First-principles data

## rhombohedral KIn$_2$TiCl$_6$ (space group R3), -1% uniaxial strain along [1-100]
r²SCAN results
density of states within about 0.2 eV of the Fermi level: 0.496 states/eV per atom
spin polarisation near the Fermi level: 100 %
largest spin moment on one atom: 0.911 μB

## tetragonal ordered Zr$_{0.5}$Ti$_{0.5}$PdCuAl (space group P-4m2), +1.5% uniaxial strain along [001]
r2SCAN-L results
density of states within about 0.2 eV of the Fermi level: 0.465 states/eV per atom
energy relative to the unstrained cell: 0.854 meV/atom
uniaxial stress, positive in tension: 0.876 GPa

## cubic Nb$_2$TaMo (space group Fm-3m)
GGA-PBEsol results
density of states within about 0.2 eV of the Fermi level: 1.053 states/eV per atom
mean Fermi velocity: 6.080 10⁵ m/s

## orthorhombic Ti$_2$F$_3$Br$_3$ (space group Amm2)
rev-vdW-DF2 results
formation energy: -2.33 eV/atom

## orthorhombic HgZn$_2$Te$_3$ (space group Imm2)
SG4 results
electron effective mass: 0.04 m_e

## trigonal AuAg$_2$SnBi (space group P3m1), on the lattice of AuIn2SnBi
r²SCAN results
density of states within about 0.2 eV of the Fermi level: 0.437 states/eV per atom

## triclinic C$_{10}$H$_7$F$_2$N$_3$O (space group P-1)
HSE06+D3 results
longest distance from N to its first shell of neighbours: 1.434 Å

## LiCuAlGaSe4 (space group Aem2)
PBEsol+D3(BJ) results
electron effective mass: 0.13 m_e

## LaIr2Ga2 (space group P4/nmm)
DFT-LDA results
remark: doubtful: it includes the strain energy of another functional's geometry
formation energy: -0.71 eV/atom

## tetragonal Ca$_5$Mn$_5$O$_{13}$ (space group P4/m)
r2SCAN+rVV10 results
remark: not the ground state
density of states within about 0.4 eV of the Fermi level: 0.064 states/eV per atom
spin polarisation near the Fermi level: 99.98 %
largest spin moment on one atom: 3.290 μB

## orthorhombic ordered InP$_{0.875}$As$_{0.125}$ (space group Fmm2)
mBJ results
electron effective mass: 0.11 m_e

## triclinic C$_{12}$H$_{16}$NiO$_2$S$_8$ (space group P-1)
PET-MAD-S 1.6+D3(BJ) (machine-learned potential) results
volume: 12.0 Å³/atom
measured: volume 12.35 Å³/atom (150 K, diffraction)

## Rb2CuAgHfTe4 (space group C222), at 2 GPa
HSE results
lattice constant a: 6.360 Å
lattice constant b: 14.49 Å
lattice constant c: 6.167 Å
density: 6.027 g/cm³
mean distance to the nearest neighbour: 2.891 Å
shortest distance from Te to its first shell of neighbours: 2.632 Å

## tetragonal CrRh$_4$ (space group I4/m)
r²SCAN results
lattice constant a: 5.996 Å
lattice constant c: 3.812 Å
density: 11.24 g/cm³
mean distance to the nearest neighbour: 2.673 Å

## tetragonal YAu$_4$Ag$_2$ (space group I4/mmm), -1% biaxial strain in the (001) plane
r²SCAN results
density of states within about 0.2 eV of the Fermi level: 0.461 states/eV per atom
energy relative to the unstrained cell: 1.906 meV/atom
mean in-plane stress, positive in tension: -1.740 GPa

## monoclinic Cd$_3$BeS$_2$Te$_2$ (space group Pm)
MACE-MPA-0 (machine-learned potential) results
bulk modulus: 46 GPa

## anticotunnite lithium oxide, +3% biaxial strain in the (100) plane
HSE results
computed smallest direct gap: 6.871 eV
hole mass (harmonic mean over directions): 1.465 m_e
energy relative to the unstrained cell: 5.684 meV/atom
mean in-plane stress, positive in tension: 4.281 GPa

## tetragonal Ru$_2$CoNiAl$_4$ (space group I-4m2)
GGA-PBEsol results
formation energy: -0.67 eV/atom

## monoclinic ScBiSe$_3$ (space group P2$_1$/m)
r²SCAN results
bulk modulus: 29 GPa

## rhombohedral Ag$_3$CuBr$_8$ (space group R-3m)
PBEsol+DMFT results
largest lasting moment of a d shell in the paramagnet: 0.003 μB
largest instantaneous moment of a d shell: 0.211 μB
mass enhancement of the quasiparticles: 1.000

## LaCeNi2Bi2 (space group P-4m2)
v2-sregTM results
magnetic moment: 0.15 μB/atom

## trigonal Al$_3$NiRu (space group P3m1)
r²SCAN results
density: 5.497 g/cm³
mean distance to the nearest neighbour: 2.480 Å
lattice constant a: 4.087 Å
lattice constant c: 5.028 Å
mean distance from the Ru site to its 11 nearest neighbours: 2.601 Å

## Pd2Co3In3 (space group P-62m)
GGA-PBEsol results
formation energy: 0.06 eV/atom

## Al7P4Sb3 (space group R3m)
rev-vdW-DF2 results
hole mass (harmonic mean over directions): 0.322 m_e

## tetragonal WIr$_4$Ag$_3$ (space group I4/mmm)
PET-OMat-S (machine-learned potential) results
lowest optical phonon at the zone centre (negative if imaginary): 80.55 cm⁻¹

## hexagonal ordered Hf$_{0.25}$Zr$_{0.75}$P (space group P-6m2), P-6m2 order with 15% unlike pairs
GGA-PBEsol results
volume: 18.0 Å³/atom

## double perovskite MgLa$_2$GeO$_6$
GGA-PBEsol results
volume: 11.6 Å³/atom

## tetragonal Y$_4$RuNi$_3$ (space group I4/mmm)
r2SCAN+rVV10 results
density of states within about 0.4 eV of the Fermi level: 0.594 states/eV per atom

## orthorhombic Cu$_3$Co$_5$ (space group Pmm2)
BEEF-vdW results
remark: doubtful: it includes the strain energy of another functional's geometry
formation energy: 0.16 eV/atom

## monoclinic Ti$_2$NbMoSe$_8$ (space group Cm)
rVV10 results
volume: 22.5 Å³/atom

## HfS₂Se₂Ta, two-dimensional crystal
DFT-LDA results
work function: 5.24 eV

## SrPdS2O (space group Cmcm), on the lattice of SrNiS2O
r2SCAN+rVV10 results
density of states within about 0.2 eV of the Fermi level: 0.378 states/eV per atom